Computed values

SrAgAl6 in P4/mmm, no. 123
functional: OFR2
density of states within about 0.4 eV of the Fermi level: 0.268 states/eV per atom

PtB, (11-20)-cut slab, ca. 9 Å thick
functional: DFT (r2SCAN)
density of states within about 0.2 eV of the Fermi level: 0.265 states/eV per atom

PbHfO3 in P21/m, (010) surface, 8.6 Å film
functional: TASK
calculated band gap: 4.3 eV
lab value: bulk PbHfO3 (perovskite, Pbam): band gap = 3.4 eV (optical measurement)

Ta4SnC2P in P-6m2, (11-20) surface, 4.9 Å film
functional: r²SCAN+SOC
remark: doubtful: it includes the strain energy of another functional's geometry
surface energy: 2.3 J/m²

ZnIn5Ga4 in C2/m, no. 12
functional: DFT-PBEsol
calculated band gap: 0.0 eV

Mg5Zn4 in I4/mmm, no. 139
functional: DFT (r2SCAN)
density of states within about 0.4 eV of the Fermi level: 0.319 states/eV per atom

Ti3Nb3Al10 in Cmmm, no. 65
functional: DFT (r2SCAN)
lattice constant a: 7.832 Å
lattice constant b: 16.65 Å
lattice constant c: 3.912 Å

MgNiIn in Pnma, no. 62
functional: HSE12s+SOC
density of states within about 0.4 eV of the Fermi level: 0.377 states/eV per atom

C3N2H4I in C2/m, no. 12, freestanding sheet, 2 ML
functional: HSE06+D3
calculated smallest direct gap: 3.704 eV

post-perovskite MgGeO3, substitutional Mo impurity at the Mg site, 1 of 6 replaced
functional: vdW-DF-C09
remark: doubtful: the moment doesn't fit the electron count, so bands are partly filled on this k-mesh
calculated widest gap near the Fermi level: 2.297 eV
calculated gap between filled and empty levels: 0.000 eV
lab value: undoped MgGeO3 (Pbca): optical gap = 5.68 eV (polycrystal, 295 K, diffuse reflectance)

Sr3Ca3V4O14 in Cmmm
functional: PET-OMAD-S (machine-learned potential)
elastic Debye temperature: 630.8 K

(11-20)-oriented ZnInF6 surface in R-3, no. 148, slab thickness = 10.5 Å
functional: DFT-PBEsol
surface energy: 0.5 J/m²

spodumene (LiAlSi2O6), (001)-oriented surface, slab thickness = 9.8 Å
functional: DFT (r2SCAN)
electron affinity: 2.6 eV

(11-20)-oriented KOsF6 surface in R-3, no. 148, slab thickness = 11.3 Å
functional: optPBE-vdW
net moment: 0.4 μB per atom

ordered Ga0.875Al0.125Se0.75S0.25 in P3m1, no. 156, neutral vacancy on the Ga sublattice (site 4 of 7), supercell of 48 atoms
functional: DFT (LDA)
calculated widest gap near the Fermi level: 0.205 eV
calculated gap between filled and empty levels: 0.000 eV

RuFeP4 in P2/m, no. 10
functional: DFT-PBEsol
volume: 13 Å³ per atom